When the tetragonal Pt2Ta(001) surface (I4/mmm, tetragonal) (8.4 Å thick film) is calculated with DFT (r2SCAN), the surface energy is 2.46 J/m2.

We ran TM on an yttrium-on-palladium substitution in Cu3Au-type Cu3Pd (on 1 of 8 sublattice sites) and found that its density of states within about 0.4 eV of the Fermi level is 0.361 states/eV per atom.

When the rhombohedral Ti(11-20) surface (R-3m, rhombohedral) (5.8 Å thick film) is calculated with HSE12s, the calculated band gap is 0.00 eV. In experiments on bulk Ti (P63/mmc), the band gap is 0 eV (a metal, no gap).

When the rhombohedral Co2IrSc4(0001) surface (R-3m, rhombohedral) (14.2 Å thick film) is calculated with DFT (r2SCAN), the calculated band gap is 0.00 eV.

We ran DFT-PBEsol on orthorhombic Ta4Hf2Si3Ge (Amm2, orthorhombic) and found that its formation energy is -0.66 eV/atom.

We ran HSE12 on a neutral Se vacancy in Al2S2Se (I41md) (40-atom cell) and found that its calculated widest gap near the Fermi level is 3.745 eV and its calculated gap between filled and empty levels is 3.745 eV.

When a tantalum-on-vanadium substitution in tetragonal V2Ti2GeSi (P4mm, tetragonal) (on 1 of 8 sublattice sites) is calculated with DFT (r2SCAN), the lattice constant c is 7.018 Å, the mean distance from the doped site to its 8 nearest neighbours is 2.602 Å and the change in volume per atom is 1.704 %.

We ran DFT (LDA) on a neutral gold monovacancy in monoclinic AuAgS (P21/m, monoclinic) (relative to the pure elements, supercell of 36 atoms) (remark: doubtful: it includes the strain energy of another functional's geometry) and found that its formation energy is 0.98 eV.

When the PbFCl-type GdOCl(100) surface (7.8 Å thick film) is calculated with HSE03, the magnetic moment is 2.33 μB/atom.

We ran HISS on the (110) surface of RuIr3 (P4/mmm) (9.5 Å film) and found that its work function is 5.72 eV.

We ran hybrid DFT (HSE06) on Y3Sc2 (R-3m) and found that its calculated band gap is 0.00 eV.

When a neutral Ga vacancy in MgCo6GaC2 (Fm-3m) (40-atom cell) is calculated with N12, the density of states within about 0.4 eV of the Fermi level is 0.917 states/eV per atom, the spin polarisation near the Fermi level is -25.28 %, the net spin moment of the cell is 7.934 μB and the largest spin moment on one atom is 0.425 μB.

When the tetragonal BiIn(101) surface (P4/nmm, tetragonal) (3.5 Å thick film) is calculated with hybrid DFT (HSE06) (remark: doubtful), the density of states within about 0.2 eV of the Fermi level is 0.271 states/eV per atom.

When neutral interstitial oxygen in trigonal V2WNbS8 (P3m1, trigonal) (relative to the pure elements, supercell of 36 atoms) is calculated with vdW-DF-C09 (remark: doubtful: it includes the strain energy of another functional's geometry), the formation energy is -0.46 eV.

When the (10-10) surface of TaFeGe (P-62m) (16.1 Å film) is calculated with DFT (r2SCAN), the magnetic moment is 0.72 μB/atom.

We ran DFT (r2SCAN) on the (010) surface of CsAgSe4 (P212121) (8.9 Å film) (remark: doubtful: the cell's symmetry or starting geometry may have kept it from a lower structure) and found that its electron affinity is 3.83 eV.

We ran DFT-PBEsol on a (001) surface slab of BiZnTi (t_film ≈ 14 Å, surface ∥ parent {001}_tet, As replacing the outermost Bi) and found that its calculated band gap is 0.00 eV.

When monoclinic BaSeS (Cc, monoclinic) is calculated with DFT (LDA), the energy of mixing from BaS2 and BaSe2 in the C2/c structure is 18.72 meV/atom.

We ran DD-r2SCANH on F substituting for O (next to 1 P) in Y2VPO8 (I-4m2) (1 in 24) (remark: doubtful) and found that its calculated widest gap near the Fermi level is 3.267 eV.

We ran DFT-PBEsol on orthorhombic Al2GaPdLa (Imm2, orthorhombic) and found that its density of states within about 0.2 eV of the Fermi level is 0.476 states/eV per atom, its shear modulus (Hill average) is 41.81 GPa, its Young's modulus (Hill average) is 108.9 GPa, its Poisson's ratio (Hill average) is 0.302, its longitudinal speed of sound in a polycrystal is 4.885 km/s and its transverse speed of sound in a polycrystal is 2.602 km/s.

When a hafnium-on-yttrium substitution (12-fold site) in cubic Y4O (Pm-3m, cubic) (on 1 of 32 sublattice sites) is calculated with DFT (r2SCAN), the lattice constant a is 4.949 Å, the mean distance from the doped site to its 12 nearest neighbours is 3.431 Å and the change in volume per atom is -1.012 %.

When Mn substituting for Pd in Pd2NiTe4 (C2/m) (1 in 8) is calculated with DFT (r2SCAN), the density of states within about 0.4 eV of the Fermi level is 0.556 states/eV per atom, the spin polarisation near the Fermi level is 2.15 %, the net spin moment of the cell is 3.474 μB and the largest spin moment on one atom is 4.080 μB.

We ran DD-PBE0 on a manganese-on-indium substitution (site 1 of 2) in ε-InSe (on 1 of 16 sublattice sites) and found that its calculated widest gap near the Fermi level is 0.409 eV, its calculated gap between filled and empty levels is 0.290 eV, its net spin moment of the cell is 4 μB and its largest spin moment on one atom is 4.218 μB. As measured, undoped InSe (P-6m2) has a band gap of 1.31 eV (4 K, near-band-edge photoluminescence peak).

We ran hybrid DFT (HSE06) on a (0001) surface slab of AuPt2 (slab thickness ca. 14 Å, Miller indices {111} in the underlying cubic lattice, Pd substitution at the outermost Pt positions) and found that its calculated band gap is 0.00 eV.